[DFT-PBEsol] zinc metagermanate ilmenite, Cu on the Zn site (Cu_Zn), 1 in 8: computed largest gap near EF = 1.172 eV, computed HOMO-LUMO energy gap ΔEHL = 0.000 eV
[GLLB-SC] SnWMoS₆ (space group Cm) (remark: doubtful): me* = 1.26 m_e
[DFT-PBEsol] MgMnIn₄Se₇S (space group Cm): average nearest-neighbor distance around S (CN = 4) = 2.614 angstrom, average nearest-neighbor distance around Se (CN = 4) = 2.680 angstrom
[rev-vdW-DF2] ordered In₀.₇₅Ga₀.₂₅As (11-20) (space group P3m1), 4.2 Å film: computed minimum direct band gap = 1.743 eV; vs experimental value: bulk In0.75Ga0.25As (alloy, F-43m): band gap = 0.57 eV (13 K, photoluminescence)
[hybrid DFT (HSE06)] CdZn₂Te₃ (space group #20), B incorporated on the Zn sublattice (site 2 of 2), 1 out of 8: computed largest gap near EF = 0.892 eV, total magnetization of the cell = 1 Bohr magnetons, maximum atom-resolved spin moment = 0.180 Bohr magnetons
[DFT-PBEsol] La₂Ni₃AgSi₄ (space group P-4m2), neutral antisite Ag on the La sublattice (Ag_La), 30-atom cell, from the pure elements: defect formation energy = 4.0 eV
[hybrid DFT (HSE06)] Ca₅Mg₄Al (space group P4/mmm): density of states within about 0.4 eV of the Fermi energy = 0.613 states/eV per atom
[DFT-PBEsol] BaLaRu2Ge2 (space group P4mm), neutral Ru-on-Ge antisite (site 1 of 2), 24-atom cell, from the pure elements: defect formation energy = 3.0 eV